Computed values

compound & symmetry & system & experiment & functional & result \\
\hline
Sc2TlC & #194 & - & - & linear response in PBEsol & electron-phonon coupling λ 0.27 \\
CdAs2 & I4122 & - & size of the birefringence = 0.36 (at 1300 nm, optically positive, infrared dispersion of the refractive indices) & r²SCAN, on the structure from r²SCAN+rVV10, of the electrons alone, at long wavelengths & refractive index in r2SCAN 3.530; birefringence in r2SCAN 0.322 \\
tetragonal cesium tin bromide & - & - & - & DFT (r2SCAN) & net moment 0.0 μB per atom \\
zircon (ZrSiO4) & - & - & - & hybrid DFT (HSE06) & calculated least direct gap 6.73 eV \\
ordered Ba0.5Ca0.5Nb2O4 & #13 & NSP calculation & - & DFT (r2SCAN) & volume 13 Å³ per atom \\
cation-ordered wurtzite Zn3WN4 & - & - & - & at 0 K, r²SCAN & largest clamped Pockels coefficient r 1.83 pm/V; clamped n³r in the best direction 31.2 pm/V; largest clamped n³r over the permittivity along the field 2.33 pm/V \\
LiMgGa & #62 & NSP calculation & - & DFT (r2SCAN) & volume 18 Å³ per atom \\
Cs3Ga8Bi & #119 & - & - & DFT (r2SCAN) & net moment 0.0 μB per atom \\
CaGaAl & #187 & - & - & DFT (r2SCAN) & width of the hyperbolic range of photon energy 0.62 eV; chroma C* 20; lightness L* 83; redness a* -2; yellowness b* 20; least plasma energy over polarisations 4.04 eV \\
TiFeP & Pnma & - & - & DFT (r2SCAN) & root-mean-square Fermi velocity 2.03 10⁵ m/s; excess of the majority spin's squared plasma frequency over the minority's 0.0 eV² \\
Be6CH4Cl12 & #217 & - & - & r²SCAN+D3 & energy of formation -1.4 eV per atom \\
Rb2TlPo6 & #71 & - & - & r²SCAN+rVV10 & density 7.06 g/cm³; energy above competing phases 57 meV/atom; cohesive energy 2.50 eV/atom; states at Fermi level 0.34 per eV per atom \\